Computed values

Task: estimate the HSEsol+SOC result for InGa2BP4 (space group Cm).
Answer: volume 18.7 Å3/atom

Task: estimate the r2SCAN meta-GGA result for germanium.
Answer: volume 22.8 Å3/atom
Experimentally, it has a volume of 22.64 Å³/atom (298 K, diffraction).

Q: What does DFT (PBEsol) give for PdV (space group Pmma) (under uniaxial strain of +1.5% in the [100] direction)?
A: The volume is 13.7 Å3/atom.

Q: What does DFT (PBEsol) give for Cu2CaS2 (space group P-3m1)?
A: The volume is 16.5 Å3/atom.

Q: What does PET-OMAD-S (machine-learned potential) give for InAgC4N4 (space group P-43m) (pressure: 1.5 GPa)?
A: The volume is 24.4 Å3/atom.

Task: estimate the rigid-ion Morse (force field) result for rhombohedral BaTiO3 (space group R3m) (remark: doubtful).
Answer: volume 12.8 Å3/atom
In experiments on BaTiO3 (R3m), the volume is 12.83 Å³/atom (diffraction).

Task: estimate the r2SCAN meta-GGA result for CoRhCaP2 (space group I-4m2).
Answer: volume 15.0 Å3/atom

Task: estimate the r2SCAN meta-GGA result for B19 PtNb (under uniaxial strain of -0.8% in the [001] direction).
Answer: volume 16.2 Å3/atom